Calculated properties

Dy2GeO5 in C2/c, no. 15 | r²SCAN (remark: without LO-TO splitting) | ω_max(Γ): 824 1/cm
Mg3Nb2O8 in C2/m | r²SCAN (remark: without LO-TO splitting) | ω_max(Γ): 853 1/cm
AlCrO3 in R-3 | r²SCAN+U (remark: without LO-TO splitting) | ω_max(Γ): 738 1/cm
Pb2VO2F5 in P-1 | r²SCAN (remark: without LO-TO splitting) | ω_max(Γ): 930 1/cm
HgCr2O4 in Fd-3m, no. 227 | r²SCAN+U (remark: without LO-TO splitting) | ω_max(Γ): 676 1/cm
LaMgSi2 in I41/amd | r²SCAN (remark: without LO-TO splitting) | ω_max(Γ): 449 1/cm
2H-MoTe2 in P63/mmc, no. 194 | r²SCAN+rVV10 (remark: without LO-TO splitting) | ω_max(Γ): 293 1/cm [experiment: highest zone-centre phonon 290 cm⁻¹ (micro-Raman)]
AgVOF4 in P21/c, no. 14 | r²SCAN (remark: without LO-TO splitting) | ω_max(Γ): 997 1/cm [experiment: highest zone-centre phonon 1008 cm⁻¹ (powder, 295 K, Raman)]
SrSn3O4 in P-62c, no. 190 | r²SCAN (remark: has imaginary modes; without LO-TO splitting) | ω_max(Γ): 648 1/cm
AgAuAl2Te4 in I-42m, no. 121 | r²SCAN+rVV10 (remark: without LO-TO splitting) | ω_max(Γ): 339 1/cm
Ca2Bi in I4/mmm, no. 139 | r²SCAN+rVV10 (remark: without LO-TO splitting) | ω_max(Γ): 222 1/cm
MgNi6Si6 in P6/mmm | r²SCAN (remark: has imaginary modes; without LO-TO splitting) | ω_max(Γ): 492 1/cm
Hf2ON2 in P1 | r²SCAN (remark: without LO-TO splitting) | ω_max(Γ): 793 1/cm
GaAl2VO6 in R3 | r²SCAN+U (remark: without LO-TO splitting) | ω_max(Γ): 725 1/cm
La3Ge6N11 in P4bm, no. 100 | r²SCAN (remark: without LO-TO splitting) | ω_max(Γ): 994 1/cm
InSbS in Cm | r²SCAN+rVV10 (remark: without LO-TO splitting) | ω_max(Γ): 296 1/cm
G-phase Hf6Co7Al16 | r²SCAN (remark: without LO-TO splitting) | ω_max(Γ): 412 1/cm
Ba3GdInS6 in R-3c, no. 167 | r²SCAN+rVV10 (remark: without LO-TO splitting) | ω_max(Γ): 315 1/cm
inverse spinel CuFe2O4 in Imma, no. 74 | r²SCAN+U (remark: without LO-TO splitting) | ω_max(Γ): 698 1/cm [experiment: CuFe2O4 (I41/amd): highest zone-centre phonon 696 cm⁻¹ (powder, nanostructure, Raman spectroscopy at room temperature)]
C14H8Li2O4 in P21/c | r²SCAN+rVV10 (remark: without LO-TO splitting) | ω_max(Γ): 3205 1/cm
CsKNa2Li12Si4O16 in I4/m | r²SCAN (remark: without LO-TO splitting) | ω_max(Γ): 946 1/cm
BaAgRhF6 in P312, no. 149 | r²SCAN (remark: has imaginary modes; without LO-TO splitting) | ω_max(Γ): 527 1/cm
RbCaH3 in Pm-3m | r²SCAN (remark: without LO-TO splitting) | ω_max(Γ): 1125 1/cm
ordered Mg0.5Cd0.5Se in P-4m2, no. 115 | r²SCAN+rVV10 (remark: without LO-TO splitting) | ω_max(Γ): 287 1/cm